DFT results

When La2ScTiO6 (Pm) is calculated with WC, the DOS near E_F (about ±0.2 eV) is 0.242 states/eV per atom, the spin polarization near the Fermi level is 89.90 % and the maximum atom-resolved spin moment is 0.578 μB.

When h-BN (P63/mmc) (+2% uniaxial strain along [1-100]) is calculated with rev-vdW-DF2 (remark: doubtful), the reciprocal of the direction-averaged inverse hole effective mass is 0.957 mₑ.

We ran PBE on FeB-type HfSi (Pnma) and found that its lattice constant a is 6.897 Å, its b-axis lattice constant is 3.792 Å, its unit-cell edge length c is 5.245 Å, its D_calc is 10.00 g/cm^3, its ⟨d_NN⟩ is 2.590 Å and its distance from silicon to the closest atom in its first coordination shell is 2.470 Å. When it is measured, a = 6.889, b = 3.772, c = 5.223 Å (diffraction, on the paper's own axes) and the density is 10.28 g/cm³ (X-ray).

When Al2ZrO5 (Cmcm) (biaxial ε_∥ = +2%, (001) plane) is calculated with rev-vdW-DF2, the computed minimum direct energy gap is 4.888 eV.

We ran MACE-MPA-0 (machine-learned potential) on ordered Sn0.125Si0.875 (P-43m) (biaxial ε_∥ = -0.5%, (001) plane) (remark: without LO-TO splitting) and found that its top zone-centre optical mode is 422 cm⁻¹.

When HgZn3S4 (Pm) (+3% biaxial strain in the (010) plane) is calculated with PET-OMAD-S (machine-learned potential), the elastic strain energy is 13.86 meV/atom and the ⟨σ_∥⟩ (tension positive) is 3.556 GPa.

We ran PBE+D3 on ordered In0.25Ga0.75P (P3m1) and found that its computed band-gap energy is 0.80 eV.

When α-NaOH (uniaxially strained by -1% along [100]) is calculated with PBE, the average electron effective mass is 0.50 mₑ.

We ran PBEsol on LiMnO2 (Fddd) (biaxial ε_∥ = -0.75%, (001) plane) and found that its d_max from O to its first coordination shell is 2.333 Å and its out-of-plane strain normal to (001) is 1.024 %.

When MoAg (P21/m) is calculated with PBEsol, the lowest ω_opt(Γ) (< 0 if imaginary) is 98.14 cm⁻¹.

We ran rev-vdW-DF2 on B1 SiC and found that its DOS near E_F (about ±0.2 eV) is 0.149 states/eV per atom, its relative energy E_rel (reference: P3m1 structure) is -87.49 meV/atom and its Fermi velocity averaged over the Fermi surface is 4.768 10⁵ m/s.

We ran LDA on Bi5SbTe6 (P3m1) (remark: doubtful: the gap is so narrow that the bands may be crossed or inverted) and found that its computed minimum direct energy gap is 0.073 eV.